DFT results

compound; space group; system; theory; remark; result; experiment
SrH4O2Cl2; #12; -; r2SCAN; -; static εr 4.7; -
thallium cobalt chloride TlCoCl3; #194; under biaxial strain of -0.8% in the (10-10) plane; HSE06; -; "largest atomic spin magnetic moment 2.703 Bohr magnetons; total energy per atom referenced to zero strain 0.465 meV atom⁻¹; avg. in-plane stress (+ = tension) -0.372 GPa"; -
Sc2ZrIn intermetallic; #123; -; mBEEF; -; mean atomic volume 23.1 Å3/atom; -
Na2MgSiSe4; I-42m; -; PBEsol; -; "lowest q = 0 optical phonon frequency ν_opt (minus sign if imaginary) 80.10 cm⁻¹; mean high-frequency relative permittivity 5.820; n_avg (long-wavelength limit, mean over directions) 2.412; Δn (ne − no) 0.150"; -
MnAu2Ga intermetallic; #225; uniaxial strain ε = +1.2% along [110]; SCAN+rVV10; -; "near-Fermi-level density of states (DOS, window half-width ≈ 0.2 eV) 0.356 states/eV per atom; Fermi velocity averaged over the Fermi surface 9.520 10⁵ m/s; spin polarization near the Fermi level -20.30 %; largest atomic spin magnetic moment 4.123 Bohr magnetons"; -
Ga; #2; -; LDA; -; mean atomic volume 17.5 Å3/atom; Ga (Cmcm): volume 18.63 Å³/atom (220 K, diffraction)
Mn2RuAl3; P4/mmm; -; PBEsol+SOC; -; "near-Fermi-level density of states (DOS, window half-width ≈ 0.2 eV) 0.745 states/eV per atom; largest atomic spin magnetic moment 2.056 Bohr magnetons; maximum on-site orbital magnetic moment (absolute value) 0.044 Bohr magnetons"; -
Cu2CoCrO4; C2/m; -1.2% biaxial strain in the (001) plane; HSE06; -; largest atomic spin magnetic moment 2.812 Bohr magnetons; -
L12 NbRu3; Pm-3m; +2% uniaxial strain along [001]; PBEsol; -; mean atomic volume 14.4 Å3/atom; -
ordered SrS0.8Te0.2; #87; -; BEEF-vdW; -; theoretical bandgap 2.47 eV; -
SnPbSeTe; #31; -; r2SCAN+rVV10; -; "lattice parameter a 4.367 Å; lattice parameter b 12.06 Å; lattice constant c 4.680 Å; mass density 7.173 g/cm^3; nearest-neighbor distance averaged over all atoms 2.888 Å"; -
vanadium silicide V5Si; #166; using the Ti5Si cell parameters; r2SCAN; doubtful: a control may not isolate what it is meant to, or may not be quite as described; near-Fermi-level density of states (DOS, window half-width ≈ 0.2 eV) 1.344 states/eV per atom; -
RuPdSi2; Fm-3m; -; MACE-MPA-0 (machine-learned potential); without LO-TO splitting; highest-frequency Γ mode without LO–TO splitting 251 cm⁻¹; -
In4AlPAs4; #44; uniaxial strain ε = +2% along [100]; SOGGA11; -; mean atomic volume 27.2 Å3/atom; -
Mo3Ir intermetallic; #223; uniaxial strain ε = +1% along [111]; mBEEF; -; "near-Fermi-level density of states (DOS, window half-width ≈ 0.2 eV) 1.027 states/eV per atom; total energy per atom referenced to zero strain 1.158 meV atom⁻¹; uniaxial stress (+ tensile, − compressive) 2.643 GPa"; -
Rb2PdH6; Fm-3m; -0.8% uniaxial strain along [110]; PBEsol; -; static εr 5.8; -
Ca2AlC4; I4/mmm; -; r2SCAN; -; mean atomic volume 14.2 Å3/atom; -
CdZnSeTe; P3m1; -4.5% biaxial strain in the (0001) plane; r2SCAN; -; lowest q = 0 optical phonon frequency ν_opt (minus sign if imaginary) 20.51 cm⁻¹; -
KHCl2; #166; using the TlHCl2 cell parameters; r2SCAN; without LO-TO splitting; highest-frequency Γ mode without LO–TO splitting 790 cm⁻¹; -
Ba4Li3AgP4; Imm2; -; PBEsol; doubtful; average electron effective mass 0.39 m_e; -
ordered Hf0.25Zr0.75Al; #8; -; r2SCAN; without LO-TO splitting; highest-frequency Γ mode without LO–TO splitting 397 cm⁻¹; -
silver indium telluride AgInTe2; #115; -; r2SCAN; -; "lowest q = 0 optical phonon frequency ν_opt (minus sign if imaginary) 30.42 cm⁻¹; average lattice thermal conductivity at 300 K 2.449 W m⁻¹ K⁻¹; κL,c(300 K) 2.288 W m⁻¹ K⁻¹; lattice thermal conductivity (κxx + κyy + κzz)/3 at 300 K with one isotope per element 2.458 W m⁻¹ K⁻¹"; "AgInTe2 (I-42d): thermal conductivity 1.57 W/(m K) (polycrystal, 295 K, less the electrons' part, laser flash); AgInTe2 (chalcopyrite, I-42d): thermal conductivity 1.55 W/(m K)"
SrCaAuBi intermetallic; #216; -; PBEsol; -; heat of formation -0.83 eV atom⁻¹; -
GaBP2; #160; under biaxial strain of +2% in the (0001) plane; optPBE-vdW; -; theoretical lowest direct bandgap 1.001 eV; -
wurtzite BN; -; uniaxial strain ε = -1.5% along [11-20]; PBEsol; -; "total energy per atom referenced to zero strain 4.073 meV atom⁻¹; uniaxial stress (+ tensile, − compressive) -14.53 GPa"; -
Ni4In5Sn3 intermetallic; #215; -; SCAN; doubtful: the k-mesh, or the interpolation on it, may be too coarse; near-Fermi-level density of states (DOS, window half-width ≈ 0.4 eV) 0.432 states/eV per atom; -
platinum aluminum germanide Pt6AlGe; #121; -; MACE-MPA-0 (machine-learned potential); -; bulk elastic modulus 222 GPa; -
scandium cadmium bismuth oxide ScCd2BiO6; #146; -; PBEsol; without LO-TO splitting; highest-frequency Γ mode without LO–TO splitting 632 cm⁻¹; -
barium gold phosphide Ba2AuP; #160; -; LDA; -; theoretical lowest direct bandgap 0.798 eV; -
zirconium cobalt phosphide ZrCo2P2; #164; -; HSE06; -; lowest q = 0 optical phonon frequency ν_opt (minus sign if imaginary) 182.4 cm⁻¹; -
strontium ruthenium phosphide SrRuP; #129; under biaxial strain of -2.4% in the (001) plane; PBEsol; -; lowest q = 0 optical phonon frequency ν_opt (minus sign if imaginary) 86.01 cm⁻¹; -
magnesium cadmium zinc selenide MgCdZnSe3; #160; using the MgCdZnS3 cell parameters; PBEsol; -; theoretical bandgap 1.42 eV; -